- monoclinic Ni₅Ca₂B₄ (space group C2/m): r²SCAN volume 11.9 Å^3/atom
- orthorhombic MnPt₂Si (space group Cmcm): r²SCAN density of states at the Fermi energy including spin-orbit interaction 0.23 per eV per atom, E_coh with spin-orbit coupling 5.24 eV/atom
- tetragonal TiCs₂Br₂F₄ (space group I4/mmm): r2SCAN+rVV10 energy offset between the first and second valence bands 0.00 eV
- trigonal In₃Ba₉N₂ (space group P-3m1): r²SCAN Drude plasma frequency 2.03 eV, rms electron group velocity at E_F 2.83 ×10⁵ m/s, figure of merit ρ_0λ 38.6 ×10⁻¹⁶ Ω m², spin polarization P of the electric current -40 %
- cubic Ru₄Ca₃Ge₄ (space group I-43m): r²SCAN absolute value of eQV_zz/h at the ruthenium nucleus 48.9 MHz, highest nuclear quadrupole resonance frequency of ruthenium 14.7 MHz, EFG V_zz (Ge) -10.0 ×10²¹ V/m², EFG asymmetry parameter η at the Ge site 0.00, absolute value of eQV_zz/h at the germanium nucleus 47.5 MHz, highest nuclear quadrupole resonance frequency of germanium 7.91 MHz
- Sc2RhAl3 (space group R-3m): r²SCAN bare intraband plasma frequency ħω_p 4.29 eV, first (lowest) plasmon energy 16.05 eV, LSPR quality factor −ε′/ε″ (λ = 633 nm) 0.43, total solar absorptance of an opaque surface 39 %, T_lum (film thickness 10 nm) 34 %, hyperbolic window width 0.00 eV
- monoclinic PaRb₂Sb₂S₆ (space group C2/m): HSE06 calculated lowest direct bandgap 2.07 eV
- tetragonal AgTaSc₂ (space group P4/mmm): r²SCAN n(Sc 3d) per atom summed over filled states 1.9, centre of gravity of the occupied Sc 3d states with respect to the Fermi energy -1.43 eV, n(Ta 5d) per atom summed over filled states 4.1, centre of gravity of the occupied Ta 5d states with respect to the Fermi energy -1.48 eV, n(Ag 4d) per atom summed over filled states 9.8, centre of gravity of the occupied Ag 4d states with respect to the Fermi energy -5.26 eV
- rhombohedral Al₆ZnPdSr₂ (space group R-3): r²SCAN bare intraband plasma frequency ħω_p 3.36 eV, minimum unscreened ħω_p over polarizations 3.10 eV, first (lowest) plasmon energy 12.05 eV, LSPR quality factor −ε′/ε″ (λ = 633 nm) 0.12, total solar absorptance of an opaque surface 39 %, T_lum (film thickness 10 nm) 19 %
- tetragonal GaNi₉As₂ (space group P4/mmm): r²SCAN color coordinate L* 86, a* (CIELAB colour) 0.00, b* value 10, C*_ab 10
- triclinic C₅H₇N₃OS (space group P-1): r2SCAN+rVV10 volume 9.6 Å^3/atom; vs experiment: volume 10.35 Å³/atom (293 K, diffraction)
- CaMg3Ta2N6 (space group C2/m): r²SCAN E_hull 81 meV per atom, cohesive energy of the solid 5.60 eV/atom, mass per unit volume 6.86 g/cm³, formation enthalpy with spin-orbit coupling -1.278 eV/atom
- orthorhombic IrRh₂Mo (space group Ama2): r²SCAN mean ε2 over 800–2500 nm (interband only, no Drude term) 53
- tetragonal Al₂ZnS₄ (space group P-42m): r²SCAN volume 20.6 Å^3/atom; vs experiment: Al2ZnS4 (Fd-3m): volume 17.88 Å³/atom (diffraction)
- orthorhombic Li₅Rb₂B₇O₁₄ (space group Ama2): r2SCAN + SOC valence-band spin splitting 0.00 meV, spin splitting of the conduction band 0.00 meV
- rhombohedral AuPtPd₂Ba₆ (space group R3): r²SCAN Ba–Pt nearest-neighbor distance 3.14 angstrom, Ba–Pd nearest-neighbor distance 3.20 angstrom, Ba–Au nearest-neighbor distance 3.31 angstrom
- tetragonal GaNbRh₂ (space group I4/mmm): r²SCAN average partial charge on rhodium by Bader partitioning -0.80 e, average partial charge on niobium by Bader partitioning 1.38 e, average partial charge on gallium by Bader partitioning 0.22 e
- orthorhombic PuTl₂I₂Br₄ (space group Immm): r2SCAN+rVV10 E_form -1.19 eV/atom
- monoclinic CoBe₂Br₆ (space group C2/c): r2SCAN+U+rVV10 average partial charge on beryllium by Bader partitioning 1.69 e, average partial charge on cobalt by Bader partitioning 1.11 e, average partial charge on bromine by Bader partitioning -0.75 e
- monoclinic Ag₆ScY (space group C2/m): r²SCAN rigidity modulus 28.7 GPa, elastic modulus (E) 78.0 GPa, Poisson's ratio σ 0.36, mass per unit volume 8.48 g/cm³, modulus of hydrostatic compression 90.8 GPa, A^U 1.4
- cubic NpFr₂I₆ (space group Fm-3m): HSE06 calculated band gap E_g 2.15 eV
- MgMn2Fe2(PO4)4 (space group Pm): r2SCAN+U shifted to the HSE06 gap RI at 589 nm (along a) 1.83, index of refraction along b at a wavelength of 589 nm 1.98, refractive index n_c at 589 nm 1.99
- orthorhombic Y₂Si₃ (space group Cmcm): r²SCAN rigidity modulus 53.2 GPa, elastic modulus (E) 134 GPa, Poisson's ratio σ 0.26, mass per unit volume 4.35 g/cm³, modulus of hydrostatic compression 93.1 GPa, A^U 0.64
- tetragonal InAgGeTe₄ (space group I-4): r2SCAN+rVV10 shifted to the HSE06 gap calculated absorption onset energy minus bandgap 0.15 eV, absorption threshold for vertical transitions at α = 10 μm⁻¹ 1.92 eV, direct-transition absorption coefficient α(589 nm) 32 per μm, η_max of an ideal 0.5 μm thick solar cell (direct transitions only) 28.0 %